Simulation summary

VBr3 in R-3, sheet, 2 layers
functional: optB88-vdW
largest single-site spin moment (m_max): 1.985 Bohr magnetons

Na2LiNi3O6 (001) surface in P-1, slab thickness = 18.6 Å
functional: DFT (PBE)
largest single-site spin moment (m_max): 0.816 Bohr magnetons

SrTaNO2 in C2/m, neutral missing Ta atom (VTa) (site 2 of 3), supercell of 40 atoms
functional: DFT (PBEsol)
largest single-site spin moment (m_max): 0.801 Bohr magnetons

FeVO4 (ferric vanadate) in Cmcm
functional: vdW-DF-cx
remark: not the ground state; doubtful: the moment doesn't fit the electron count, so bands are partly filled on this k-mesh
largest single-site spin moment (m_max): 3.946 Bohr magnetons
measured: FeVO4 (P-1): ordered moment 4.51 μB (for Fe, the largest of three sites, along the ellipse's major axis, at 2 K, by neutron diffraction)

Ta2VMoO6 in R3
functional: WC
largest single-site spin moment (m_max): 1.863 Bohr magnetons

AgCrTe2 (11-20) surface in R3m, slab thickness = 8.2 Å
functional: DFT (r2SCAN)
largest single-site spin moment (m_max): 3.310 Bohr magnetons

Zn2Al3CrS8 in R-3m
functional: r²SCAN+rVV10
largest single-site spin moment (m_max): 2.733 Bohr magnetons

Al2AsSb in R3m, substitutional Sn impurity at the Al site (SnAl) (next to 3 As and 1 Sb), 1 in every 14 substituted
functional: PBE0
largest single-site spin moment (m_max): 0.087 Bohr magnetons

Gd2O3, (0001) film, about 12 Å thick, with Se for the outermost O
functional: r²SCAN+D3(BJ)-ATM
largest single-site spin moment (m_max): 6.935 Bohr magnetons

CaCuF4 in I4/mcm
functional: DFT (r2SCAN)
largest single-site spin moment (m_max): 0.760 Bohr magnetons

HfTi2VO8 in P2
functional: DFT (PBEsol)
largest single-site spin moment (m_max): 0.884 Bohr magnetons
mixing energy relative to Ti3VO8 and Hf3VO8 in the C222 structure: 6.740 meV per atom

LaGd3O6 in Pm
functional: DFT (PBE)
largest single-site spin moment (m_max): 6.780 Bohr magnetons